First-principles data

Al2AsB2P3 (space group Amm2) by LDA => calculated band-gap energy 0.44 eV
AlB2N3 (space group P63/mmc), under 6 GPa pressure by PBE0@PBE => calculated band-gap energy 3.93 eV
Cd2Mg2S3Te (space group P3m1) by PBEsol => calculated band-gap energy 0.36 eV
AlAs3In2 (space group P3m1), under uniaxial strain of -3% in the [1-100] direction by PBEsol (remark: doubtful: the gap is so narrow that the bands may be crossed or inverted) => calculated band-gap energy 0.10 eV
Al4MgO8Zn (space group F-43m), +1.2% (001) biaxial strain by HSE06@PBE => calculated band-gap energy 6.03 eV
WSn2NbS8 (space group P3m1) by LDA => calculated band-gap energy 0.00 eV
R-phase bismuth iron oxide by r²SCAN+rVV10 => calculated band-gap energy 1.86 eV
PbSeSnTe (space group P4/mmm), +2.4% [110]/[001] shear strain by SCAN => calculated band-gap energy 0.00 eV
calcium boride (CaB6) (space group Pm-3m), +2.4% (110) biaxial strain by HSE06 (remark: doubtful: the step to a band edge, which was taken from another method's bands, may not hold here) => calculated band-gap energy 0.53 eV; vs experiment: unstrained CaB6 (cubic hexaboride, Pm-3m): band gap 1.15 eV (single crystal, ARPES combined with RIXS and x-ray absorption)
LuNaO2 (space group R-3m) by PBE0@PBE => calculated band-gap energy 6.36 eV
zinc-blende gallium(III) antimonide, under uniaxial strain of -2.4% in the [001] direction by PBE+D3 => calculated band-gap energy 0.00 eV; vs experiment: unstrained GaSb (F-43m): band gap 0.68 eV (300 K)
As3Ga5P2 (space group Imm2), under uniaxial strain of +2% in the [010] direction, other dimensions fixed by HSE06@PBE => calculated band-gap energy 1.56 eV; vs experiment: unstrained GaAs0.6P0.4 (alloy, F-43m): band gap 1.91 eV (300 K)
L11 PtCu (space group R-3m), +1% biaxial strain in the (0001) plane, other dimensions held by PBE => calculated band-gap energy 0.00 eV
silicon(IV) oxide (SiO2) (space group C2) by PBE => calculated band-gap energy 5.65 eV; vs experiment: SiO2 (quartz, P3121): band gap 9.0 eV (approximate)
GeO2 (space group Pccn) by HSE06@PBE => calculated band-gap energy 5.16 eV; vs experiment: GeO2 (rutile, P42/mnm): band gap 4.68 eV
PbSn (space group R-3m) by rSCAN => calculated band-gap energy 0.00 eV
Ga4N6ScY (space group Cm), +2.4% (001) biaxial strain by HSE06 => calculated band-gap energy 3.35 eV
alpha-GeSe (space group Pnma) by LDA (remark: doubtful: it relaxed to a cell whose proportions differ from the given one's by over 8%) => calculated band-gap energy 0.24 eV; vs experiment: band gap 1.16 eV (orthorhombic)
dicalcium nitride hydride (Ca2NH) (space group P-3m1) by HSE06@PBE => calculated band-gap energy 2.80 eV
Ge2N8Si3Zr (space group C2) by PBE0@PBE => calculated band-gap energy 4.03 eV
rock-salt LiCl (space group Fm-3m) by HSE06@PBE => calculated band-gap energy 7.76 eV; vs experiment: band gap 9.4 eV (rock salt, mostly low-temperature values)
SSe3W2, isolated sheet by HSE06@PBE => calculated band-gap energy 2.08 eV
Ag2BrF (space group Amm2), under 4 GPa pressure by AM05 => calculated band-gap energy 0.00 eV
O4Sn3Zn, isolated sheet, biaxially strained in plane by +4.5% by HSE06@PBE => calculated band-gap energy 3.30 eV
NbOI2 (space group C2), -3% uniaxial strain along [001] by PBE0@PBE => calculated band-gap energy 2.31 eV; vs experiment: NbOI2 (C2): optical gap 1.74 eV (nanostructure, 100 nm, optical absorption)
indium(II) telluride (InTe) (space group P63/mmc), -3.6% (0001) biaxial strain by HSE06 => calculated band-gap energy 0.91 eV; vs experiment: InTe (P63/mmc): band gap 1.8 eV (film, 2 layers, scanning tunnelling spectroscopy)
IrO8TiW2 (space group Cmm2) by PW91 => calculated band-gap energy 0.00 eV
GeSi5C6 (space group P3m1), -1.5% biaxial strain in the (0001) plane by PBE => calculated band-gap energy 1.66 eV
C2Ca3Hf3Pb2 (space group P-4m2), same cell size and shape as Ca3Hf3Sn2C2 by SCAN => calculated band-gap energy 0.00 eV
Hf2O8SiSn (space group Immm) by HSE06@PBE => calculated band-gap energy 3.95 eV
YPS4 (space group I-4), on the lattice of InPS4 by PBE => calculated band-gap energy 2.05 eV
tetragonal BaO2 (space group I4/mmm) by HSE06@PBE => calculated band-gap energy 3.95 eV